Simulation summary

MACE-MPA-0 (machine-learned potential) run on Ge₄Sn₂STe₅ (P3m1) (remark: without LO-TO splitting) finished: top optical phonon = 207 cm⁻¹
PET-OMat-S (machine-learned potential) run on Na2Zn2GeSn (P-6m2) (remark: without LO-TO splitting) finished: top optical phonon = 202 cm⁻¹
rVV10 run on SbCl₅ (P2₁/c), at 2 GPa (remark: without LO-TO splitting) finished: top optical phonon = 358 cm⁻¹
PET-MAD-S 1.6+D3(BJ) (machine-learned potential) run on InScBr₆ (Fm3̄m) (remark: without LO-TO splitting) finished: top optical phonon = 224 cm⁻¹
DFT (PBEsol) run on TiTe₃Se (Ama2) (remark: without LO-TO splitting) finished: top optical phonon = 286 cm⁻¹
DFT (PBEsol) run on NbAlBa₂O₆ (Fm3̄m) (remark: without LO-TO splitting) finished: top optical phonon = 760 cm⁻¹
PET-MAD-S 1.6 (machine-learned potential) run on Nb16AgAu (C2/m) (remark: without LO-TO splitting) finished: top optical phonon = 207 cm⁻¹
PET-MAD-S 1.6 (machine-learned potential) run on galena (PbS) (Fm3̄m), +1% biaxial strain in the (110) plane (remark: without LO-TO splitting) finished: top optical phonon = 75 cm⁻¹ [experiment: unstrained PbS (Fm-3m): highest zone-centre phonon = 65 cm⁻¹ (at 300 K)]
SevenNet-0 (machine-learned potential) run on BiSc₄Se₃ (I4/mmm) (remark: without LO-TO splitting) finished: top optical phonon = 254 cm⁻¹
DFT (PBEsol) run on SnAgLiN₂ (P4̄m2) (remark: without LO-TO splitting) finished: top optical phonon = 571 cm⁻¹
DFT (PBEsol) run on TlAg₂NaSe₂ (P3̄m1) (remark: without LO-TO splitting) finished: top optical phonon = 165 cm⁻¹
DFT (PBEsol) run on MnCu₄Te₄ (I4̄2m) (remark: without LO-TO splitting) finished: top optical phonon = 215 cm⁻¹
PET-OMat-S (machine-learned potential) run on K₄RbCsI₆ (C2/m) (remark: without LO-TO splitting) finished: top optical phonon = 116 cm⁻¹
GFN1-xTB (tight binding) run on Cu₅FCl₄ (I4/mmm) (remark: without LO-TO splitting) finished: top optical phonon = 286 cm⁻¹
MACE-MPA-0 (machine-learned potential) run on CuCs₃Ge₄ (Pmmn) (remark: without LO-TO splitting) finished: top optical phonon = 238 cm⁻¹
PET-MAD-S 1.6 (machine-learned potential) run on CdCsSbP₂ (C2/m) (remark: without LO-TO splitting) finished: top optical phonon = 317 cm⁻¹
DFT (PBEsol) run on InCoRh₂ (I4/mmm) (remark: without LO-TO splitting) finished: top optical phonon = 236 cm⁻¹
HSE06+D3(BJ) run on La₂OS₂ (P4/nmm) (remark: without LO-TO splitting) finished: top optical phonon = 523 cm⁻¹
DFT (PBEsol) run on CuLaGe (P6̄m2), +0.75% biaxial strain in the (0001) plane (remark: without LO-TO splitting) finished: top optical phonon = 215 cm⁻¹
SG4 run on MgLi₂SiS₂Te₂ (C2) (remark: without LO-TO splitting) finished: top optical phonon = 509 cm⁻¹
rVV10 run on C₁₂H₁₀I₂ZnN₂O₄ (P1̄) (remark: doubtful: the cell isn't fully relaxed; without LO-TO splitting) finished: top optical phonon = 3128 cm⁻¹
MACE-MPA-0 (machine-learned potential) run on Ni₂Fe₇ (P3̄1m) (remark: without LO-TO splitting) finished: top optical phonon = 199 cm⁻¹
DFT (PBEsol) run on Ag3SO3F3 (R3) (remark: doubtful: it relaxed to a cell whose proportions differ from the given one's by over 8%; without LO-TO splitting) finished: top optical phonon = 1166 cm⁻¹
PET-OMat-S (machine-learned potential) run on CoCrCaC₂ (I4̄m2) (remark: without LO-TO splitting) finished: top optical phonon = 584 cm⁻¹